Computed values

r2SCAN predicts that triclinic In2 Si2 Sn3 (space group P1, triclinic) has an E_f of 0.08 eV per atom.

r2SCAN+U predicts that rhombohedral Mg7 Mn5 O16 V4 (space group R3m, rhombohedral) has a volumetric mass density of 4.69 g/cc and an E_compound − E_competing phases of 45 meV atom⁻¹.

r2SCAN gives cubic C8 Cr1 Ti7 (space group Fm-3m, cubic) an E_f of -0.83 eV per atom.

r2SCAN gives A-site-ordered perovskite BiCu3Fe4O12 an average volume per atom of 9.8 Å³ per atom.

r2SCAN gives the (311) surface of cubic Al1 Co1 Mn2 (space group F-43m, cubic) a specific surface energy of 2.32 J/m^2.

r2SCAN gives NaSbO3 (space group C2/c) an average volume per atom of 13.8 Å³ per atom. As measured, NaSbO3 (R-3) has a volume of 12.92 Å³/atom (diffraction).

r2SCAN gives tetragonal Co1 Cu2 S4 Ti1 (space group I-42m, tetragonal) a maximum local magnetic moment of 2.28 μB, a spontaneous magnetization of 0.00 T and a ferromagnetic stabilization energy relative to the lowest competing magnetic order of -8 meV per magnetic atom.

PBEsol+DMFT at 600 K gives triclinic Co1 F12 O4 S2 Sb2 (space group P-1, triclinic) a magnetic-ion share of the DOS at whichever edge of that gap has the smaller share of 2 %.